DFT-PBEsol run on CoCuSn2 (No. 164), (11-20)-oriented surface, 4.0 Å thick layer (remark: doubtful) finished: DOS within ~0.2 eV of EF = 0.978 states/eV per atom
HSEsol run on titanium dioxide, slab model of the (100) surface, approximately 9 Å thick finished: electron affinity χ = 4.9 eV
DFT-PBE run on tetragonal InTe (I4/mcm), (100) surface, 8.6 Å film finished: mean NN distance = 2.994 Å, film thickness (nucleus to nucleus) = 7.451 Å, shortest interatomic distance d_min = 2.819 Å
HSE06@PBE run on β-silicon nitride (No. 176), (0001)-oriented surface, 5.8 Å thick layer finished: theoretical minimum vertical band gap = 3.676 eV; vs experiment: bulk Si3N4 (γ, spinel, Fd-3m): band gap 5.05 eV
DFT (r2SCAN) run on SnGeO4 (P2/c), neutral Ge vacancy, 24-atom cell, from the pure elements finished: E_f = 12.1 eV
WC run on Mo3TlSe3 (No. 176), (0001)-oriented surface, 6.7 Å thick layer (remark: doubtful: it includes the strain energy of another functional's geometry) finished: surface formation energy = 1.1 J m-2
DFT-PBEsol run on L10 NiPt (No. 123) finished: direction-averaged resistivity scaling figure of merit (ρ0λ) = 4.675 10⁻¹⁶ Ω m², in-plane ρ0 × λ (⊥ c) = 4.640 10⁻¹⁶ Ω m², (ρλ)_c = 4.745 10⁻¹⁶ Ω m²
MACE-MPA-0 (machine-learned potential) run on Cd2HgSeTe2 (No. 156), As substitutional on Se, 1 out of 4 finished: substitution energy E_sub = 1.2 eV
DFT-PBE run on MoRu (No. 221), (110)-oriented surface, 11.0 Å thick layer finished: work function Φ = 4.8 eV
DFT-PBE run on GeBi2Te4 (R-3m), sheet, 2 layers finished: VBM depth below vacuum = 4.8 eV
revPBE+D3(BJ) run on silver (No. 225), (110)-oriented surface, 5.7 Å thick layer (remark: doubtful) finished: DOS within ~0.2 eV of EF = 0.306 states/eV per atom
DFT-PBEsol run on ZnSnBi2 (R3m) finished: lowest optical-branch frequency at the BZ center (negative for an imaginary mode) = 24.40 1/cm
DFT (LDA) run on Zn2SSe (No. 8), (010)-oriented surface, 5.8 Å thick layer (remark: doubtful: it includes the strain energy of another functional's geometry) finished: surface formation energy = 0.6 J m-2
DFT-PBE run on Cd2HgZn2S5 (No. 160) finished: directionally averaged hole effective mass (harmonic mean) = 0.295 m_e, G_VRH = 20.59 GPa, isotropic Young's modulus in the Voigt–Reuss–Hill (VRH) scheme = 55.16 GPa, elastic stiffness constant C11 = 86.68 GPa, elastic stiffness constant C12 = 40.69 GPa
MS2 run on TiWN2 (No. 8) (remark: doubtful) finished: DOS within ~0.4 eV of EF = 0.217 states/eV per atom
PBE0@PBE run on NaCl-type silver chloride, (001)-oriented surface, 21.8 Å thick layer finished: theoretical minimum vertical band gap = 4.645 eV; vs experiment: bulk AgCl (Fm-3m): smallest direct gap 5.15 eV (single crystal, direct transition at zone centre)
DFT-PBEsol run on Hg2STe (R3m), (11-20) surface, 6.6 Å film finished: VBM depth below vacuum = 5.2 eV
DFT-PBEsol run on ZrTi4N5 (No. 12), (100)-oriented surface, 13.1 Å thick layer finished: DOS within ~0.2 eV of EF = 0.369 states/eV per atom
HSE06@PBE run on Ag2BrI (No. 160), (11-20)-oriented surface, 8.9 Å thick layer finished: theoretical minimum vertical band gap = 2.829 eV
PET-OMAD-S (machine-learned potential) run on Ta3NbP4 (No. 5) finished: G_VRH = 105.2 GPa, isotropic Young's modulus in the Voigt–Reuss–Hill (VRH) scheme = 267.6 GPa, highest zone-center phonon frequency of the computed cell = 401.7 1/cm, mixing enthalpy with respect to I41md NbP and I41md TaP = -1.883 meV per atom
MACE-MPA-0 (machine-learned potential) run on germanium dioxide (No. 155) finished: atomic volume = 20 Å3/atom; vs experiment: GeO2 (P42/mnm): volume 9.22 Å³/atom (diffraction)
WC run on LaSi2NbO8 (No. 119), (100)-oriented surface, 6.9 Å thick layer finished: VBM depth below vacuum = 7.2 eV
WC run on Pt2GeSi (No. 26), (010)-oriented surface, 12.1 Å thick layer finished: DOS within ~0.2 eV of EF = 0.448 states/eV per atom
DFT (LDA) run on NbWTe4 (No. 187), neutral W antisite on the Te site (next to 3 W), 24-atom supercell, referenced to the pure elements (remark: doubtful: it includes the strain energy of another functional's geometry) finished: E_f = 4.3 eV